Calculated properties

## Zr3CN2 (C2/m), C2/m-type order, 44% pairs of dissimilar atoms
PET-OMAD-S (machine-learned potential) results
atomic volume: 12.1 Å3/atom

## Ni3Fe (Fm-3m)
r2SCAN meta-GGA results
magnetization M: 1.20 μB/atom
experiment: Ni3Fe (Cu3Au type, Pm-3m): saturation moment per atom 1.2 μB (ordered, approximate)

## TaNiSi (F-43m)
r2SCAN meta-GGA results
ΔEf: -0.36 eV atom⁻¹

## SrCdZnAs2 (P3m1), (0001) biaxial strain, ε = +1%
r2SCAN+D4 results
calculated direct gap Eg,dir: 0.453 eV

## β-H2NiO2, at a pressure of 0.5 GPa
r2SCAN+rVV10 results
calculated band-gap energy: 2.54 eV
experiment: H2NiO2 (P-3m1) at ambient pressure: band gap 3.5 eV (powder, UV-Vis diffuse reflectance edge)

## B4N3P (Amm2)
HSE06 hybrid DFT results
calculated band-gap energy: 1.90 eV

## Si3As4 (I-43d)
PET-OMat-S (machine-learned potential) results
ΔEf: 0.14 eV atom⁻¹

## silicon (Pm-3m)
r2SCAN+D3(BJ) results
N(E) within ~0.2 eV of EF: 0.398 states/eV per atom
mean magnitude of the group velocity on the Fermi surface: 13.83 10⁵ m/s

## ordered GeS0.5Te0.25Se0.25 (Pm)
DFT-LDA results
calculated direct gap Eg,dir: 0.723 eV

## ordered ZnTe0.25Se0.75 (P-43m)
DFT-LDA results
birefringence Δn (ne − no): 0.000

## Ga4NP2As (Amm2), at a pressure of 8 GPa
DFT (PBE) results
N(E) within ~0.2 eV of EF: 0.083 states/eV per atom

## Ti3MoCo2 (Fmm2), uniaxial [100] strain of +2%
EAM (force field) results
strain energy Es: 2.491 meV atom⁻¹
tension-positive uniaxial stress: 2.559 GPa

## CaOsO3 (I4/mcm)
DFT (PBE) results
N(E) within ~0.2 eV of EF: 0.572 states/eV per atom

## Na2MoCl3Br3 (R3m)
DFT (PBE) results
magnetization M: 0.22 μB/atom

## Zr2GaBiTe2 (P-4m2)
MACE-MPA-0 (machine-learned potential) results
wavenumber of the lowest-lying optical phonon at the Brillouin zone centre (negative if imaginary): 65.89 cm⁻¹

## ordered Sc0.2Ga0.4Al0.4N (P1)
PET-OMat-S+D3(BJ) (machine-learned potential) results
ΔEf: -1.01 eV atom⁻¹

## WMo2 (Fmmm), (100) biaxial strain, ε = -2%
rev-vdW-DF2 results
N(E) within ~0.2 eV of EF: 0.553 states/eV per atom
mean magnitude of the group velocity on the Fermi surface: 7.832 10⁵ m/s
strain energy Es: 22.07 meV atom⁻¹
mean biaxial stress (tension positive): -11.49 GPa

## cobalt(II) selenide (P63/mmc)
AM05 results
N(E) within ~0.2 eV of EF: 0.950 states/eV per atom
mean magnitude of the group velocity on the Fermi surface: 3.172 10⁵ m/s

## AgLiTa2O6 (Cmmm), at a pressure of 2 GPa
DFT (PBE) results
lattice constant a: 7.750 Å
lattice constant b: 7.792 Å
length of lattice vector c: 3.965 Å
volumetric mass density: 7.945 g/cm^3
average nearest-neighbour interatomic distance: 2.087 Å
shortest Ta nearest-neighbour distance: 1.982 Å

## Zr2TiS3Se3, two-dimensional structure
DFT (PBE) results
lattice constant a: 6.334 Å
average nearest-neighbour interatomic distance: 2.525 Å
z_max − z_min of the atomic positions: 3.000 Å

## ordered Sn0.5Ge0.5Pb2 (P3m1)
PET-MAD-S 1.6 (machine-learned potential) results
atomic volume: 37.3 Å3/atom

## ScVZn2 (P4/mmm), collinear AFM, moments changing sign from one (110) plane to the next
DFT (PBEsol) results
N(E) within ~0.4 eV of EF: 0.788 states/eV per atom
largest single-site spin moment (m_max): 1.449 Bohr magnetons
relative energy vs. FM start: -40.37 meV per V atom

## ordered Ca0.5Sr0.5TiO3 (P4mm)
revPBE results
electron band mass: 0.62 m_e

## Au3Cu2Ag3 (P-4m2), (001) biaxial strain, ε = -1.5%
EAM (force field) results
atomic volume: 15.6 Å3/atom